{"formula": "Ge1 Pt2 Si1", "sg": "No. 26", "xc": "DFT (LDA)", "remark": "doubtful: it includes the strain energy of another functional's geometry", "enthalpy of formation [eV per atom]": -0.59}
{"formula": "α-Co", "sg": "No. 194", "expt.": "ordered moment = 1.71 μB (powder, for Co)", "xc": "DFT (r2SCAN)", "density of electronic states g(E) within roughly 0.4 eV on either side of the Fermi level [states/eV per atom]": 0.797, "spin polarization around the Fermi energy [%]": -69.73, "maximum atom-resolved spin moment [μB]": 1.791}
{"formula": "B2 C1 Te1", "case": "freestanding sheet", "xc": "DFT (LDA)", "computed bandgap [eV]": 0.00}
{"formula": "Al1 B1 Ga1 P4 Sc1", "sg": "No. 6", "case": "1/1 superlattice", "xc": "RPBE", "remark": "doubtful", "hole effective mass mh* harmonically averaged over directions [m_0]": 0.619}
{"formula": "Bi1 Sb1 Sn1 Te4", "case": "freestanding sheet, double layer, interlayer rotation 180°, Te over a subsurface Te site", "xc": "DFT (r2SCAN)", "remark": "doubtful", "VBM depth below vacuum [eV]": 4.90}
{"formula": "Ga2 S1 Se1", "case": "freestanding sheet, bilayer, parallel stacking, S over Ga", "xc": "PBE+D3(BJ)", "remark": "doubtful", "electron affinity χ [eV]": 3.74}
{"formula": "Sb1 Sc1 Se2 Te1", "case": "freestanding sheet, bilayer, parallel stacking, Te over Sb", "xc": "MACE-MPA-0+D3(BJ) (machine-learned potential)", "binding energy per unit area between the two layers [J m-2]": 0.453}
{"formula": "Mo1 S2", "case": "freestanding sheet, bilayer, one layer rotated by 180°, S directly above S", "xc": "vdW-DF-cx", "binding energy per unit area between the two layers [J m-2]": 0.311}
{"formula": "Cd1 Sc2 Se4", "case": "freestanding sheet, two monolayers stacked with a 180° twist, selenium above scandium", "xc": "HSE03", "computed bandgap [eV]": 1.65}
{"formula": "Ge1 Pd2 Si1", "sg": "No. 26", "case": "1/1 superlattice", "xc": "PET-OMAD-S (machine-learned potential)", "incompressibility [GPa]": 147}
{"formula": "Ge1 O4 Si1", "sg": "No. 31", "xc": "DFT (PBEsol)", "enthalpy of formation [eV per atom]": -2.25}
{"formula": "zincblende SiGe", "case": "1/1 superlattice", "xc": "DFT (PBEsol)", "mass per unit volume [g/cm³]": 3.940, "mean nearest-neighbor separation [Å]": 2.398, "a-axis length [Å]": 5.537, "mean separation ⟨d⟩ between silicon and its 4 closest neighbors [Å]": 2.398, "mean separation ⟨d⟩ between germanium and its 4 closest neighbors [Å]": 2.398}
{"formula": "Ti1 Zr1", "sg": "No. 164", "case": "4/4 superlattice", "xc": "SCAN", "density of electronic states g(E) within roughly 0.4 eV on either side of the Fermi level [states/eV per atom]": 1.070}
{"formula": "Al1 Ga1 In2 N6 Sc2", "sg": "No. 25", "case": "1/1 superlattice", "xc": "WC", "CBM effective mass [m_0]": 0.17}
{"formula": "Ga2NAs", "sg": "Pmn21", "xc": "optB88-vdW", "volume [Å³/atom]": 17.2}
{"formula": "Ga1 In3 S2 Se2", "sg": "No. 156", "xc": "optB86b-vdW", "remark": "doubtful: it includes the strain energy of another functional's geometry", "enthalpy of formation [eV per atom]": -0.55}
{"formula": "Si", "case": "freestanding sheet, bilayer, 0° twist, Si at the hollow site", "xc": "rev-vdW-DF2", "vacuum work function [eV]": 5.06}
{"formula": "C1 Mo1 N1 Ta2 W1", "sg": "No. 6", "case": "1/1 superlattice", "xc": "DFT (r2SCAN)", "volume [Å³/atom]": 13.0}
{"formula": "TaInS2", "sg": "P-6m2", "xc": "revPBE", "volume [Å³/atom]": 22.1}
{"formula": "Mo1 Nb1 S1 Se1 Te2", "sg": "No. 156", "case": "1/1 superlattice", "xc": "DFT (PBE)", "remark": "doubtful", "density of electronic states g(E) within roughly 0.4 eV on either side of the Fermi level [states/eV per atom]": 0.463}
{"formula": "PtClBr", "case": "sheet, two layers, turned 180°, Br over Br", "xc": "r2SCAN+rVV10", "remark": "doubtful", "vacuum work function [eV]": 5.37}
{"formula": "Nb1 W2", "sg": "No. 69", "xc": "DFT (PBEsol)", "volume [Å³/atom]": 16.2}
{"formula": "PbBr2", "case": "sheet, two layers, parallel, Br over Pb", "xc": "r2SCAN+rVV10", "VBM depth below vacuum [eV]": 7.25}
{"formula": "Pt1 Se2", "case": "freestanding sheet", "xc": "hybrid DFT (HSE06)", "electron affinity χ [eV]": 4.21}